Computed values

N12 predicts that La2ScCu (space group P4mm) (on the lattice of La2ScAg) has a density of states N(E) averaged over approximately EF ± 0.2 eV of 1.647 states/eV per atom, a Fermi velocity averaged over the Fermi surface of 2.181 10⁵ m/s, a Drude plasma energy ħω_p averaged over directions of 3.310 eV, an in-plane Drude plasma frequency of 3.540 eV, an intraband plasma frequency ωp (E ∥ c) of 2.795 eV and a ρ × λ (directional average) of 13.36 10⁻¹⁶ Ω m².
AM05+SOC gives Sn3Te (space group P4/mmm) (remark: doubtful: it includes the strain energy of another functional's geometry) a formation energy per atom of -0.08 eV per atom.
SevenNet-0 (machine-learned potential) predicts that LaAuPd2 (space group R3m) has a c44 of 13.56 GPa, a Voigt-Reuss-Hill Poisson ratio ν_VRH of 0.407, an isotropic aggregate VP of 3.123 km s⁻¹, a polycrystalline transverse sound velocity of 1.238 km s⁻¹ and a θD from elastic constants of 149.6 K.
SG4 gives CdPbSe2 (space group Pmc21) a relative permittivity εr (electronic contribution, averaged over directions) of 8.431 and a polarization-averaged long-wavelength refractive index of 2.904.
r2SCAN predicts that SnSi3CGe3 (space group P3m1) (remark: without LO-TO splitting) has a highest phonon wavenumber at q = 0 (without LO–TO splitting) of 706 cm⁻¹.
LDA predicts that CaMgBiI (space group R-3m) has a cell volume per atom of 32.5 Å³ per atom.
MACE-MPA-0+D3(BJ) (machine-learned potential) gives Tl2Ga2S3Te (space group P3m1) (at 2 GPa) a cell volume per atom of 25.5 Å³ per atom.
HSE06 gives CsK2H6N3 (space group Cm) (remark: doubtful: the cell and its end members may not have kept one structure) an energy of mixing ΔE_mix (reference states: CsH2N and KH2N, both in space group Cm) of 4.012 meV/atom.
PET-OMat-S (machine-learned potential) predicts that ErPtP (space group F-43m) has a formation energy per atom of -1.08 eV per atom.
HISS+SOC predicts that SiGe (space group Cm) (at 3 GPa) has a calculated band gap of 1.17 eV. When Si0.5Ge0.5 (alloy, amorphous) is measured, the optical gap is 1.43 eV (film, hydrogenated a-Si,Ge:H, about 50 at.% Ge, magnetron sputtered, Tauc plot).
HSE06+BSE gives zinc blende MgSe (at 0.5 GPa) a refractive index n at 589 nm with electron-hole interaction of 2.444. Experiment gives MgSe (phase not stated) at ambient pressure a refractive index of 2.48 (at 589 nm).
SCAN predicts that Pb2Sn4Se5Te (space group P3m1) (remark: doubtful: it includes the strain energy of another functional's geometry) has a formation energy per atom of -0.41 eV per atom.
r2SCAN+D4+SOC gives In2S (space group Cmcm) (-4.5% biaxial strain in the (001) plane) a density of states N(E) averaged over approximately EF ± 0.2 eV of 0.208 states/eV per atom, a strain-induced change in total energy of 49.83 meV/atom and an average in-plane stress (tensile positive) of -8.277 GPa.
PBEsol predicts that BaLaS2F (space group P4/nmm) (-0.5% biaxial strain in the (100) plane) has a cell volume per atom of 25.0 Å³ per atom.
SOGGA11-X predicts that BaBr3 (space group P-1) has a calculated band gap of 4.58 eV.
r2SCAN predicts that Pb3SnO6 (space group R-3) (+1% uniaxial strain along [11-20]) has a static dielectric constant of 59.4.
r2SCAN predicts that CaBe2As2 (space group P-3m1) has a cell volume per atom of 17.7 Å³ per atom.
PET-MAD-S 1.6 (machine-learned potential) predicts that Al6PSb5 (space group P3m1) has a formation energy per atom of -0.28 eV per atom.
r2SCAN predicts that Ca4SeS2Te (space group Pmmm) (remark: doubtful) has an electron effective mass m* of 0.38 mₑ.
PET-OMAD-S (machine-learned potential) gives TiPt2Cu (space group I4/mmm) a bulk elastic modulus of 211 GPa.
r2SCAN+D3(BJ) gives HOF (space group P2_12_12_1) (remark: without LO-TO splitting) a highest phonon wavenumber at q = 0 (without LO–TO splitting) of 3417 cm⁻¹.
PET-MAD-S 1.6 (machine-learned potential) predicts that SnSSe (space group I2_12_12_1) has an average κL at 300 K of 2.034 W/m·K and an average lattice thermal conductivity of the isotopically pure crystal at 300 K of 2.073 W/m·K.
PBEsol gives BaRuAs (space group P4/nmm) (+2% biaxial strain in the (001) plane) a cell volume per atom of 28.2 Å³ per atom.
MS1 predicts that NbVN2 (space group Pmc2_1) has a density of states N(E) averaged over approximately EF ± 0.2 eV of 0.122 states/eV per atom.
PBEsol+DMFT gives ZrPdP (space group P-62m) a calculated band gap of 0.00 eV.
r2SCAN predicts that PbSnO3 (space group R-3) has an average nearest-neighbor distance ⟨dNN⟩ of 2.107 angstrom and a lattice constant a of 5.431 angstrom.
PET-OMat-S (machine-learned potential) predicts that Hf2Sn (space group Cmmm) (+2% biaxial strain in the (100) plane) (remark: without LO-TO splitting) has a highest phonon wavenumber at q = 0 (without LO–TO splitting) of 163 cm⁻¹.
HSE06 gives Sr2CdO3 (space group P-3m1) (on the lattice of Ca2CdO3) a calculated minimum direct energy gap of 4.580 eV.
rev-vdW-DF2 gives LaYRu2Ge2Si4 (space group Amm2) a density of states N(E) averaged over approximately EF ± 0.2 eV of 0.381 states/eV per atom.
PBEsol predicts that HfZrTi2Si2 (space group Cm) has a lowest zone-centre optic mode frequency (negative when imaginary) of 130.5 cm⁻¹, an e-ph coupling constant of 0.231 and an electron mean free path λ (300 K) of 7.718 nm.
SCAN predicts that La2ScSnN (space group P4/mmm) (remark: doubtful: it includes the strain energy of another functional's geometry) has a formation energy per atom of -1.16 eV per atom.
MACE-MPA-0+D3(BJ) (machine-learned potential) predicts that CaC2N2S2 (space group C2/c) has a cell volume per atom of 17.2 Å³ per atom. Measurements on it find a volume of 17.37 Å³/atom (diffraction).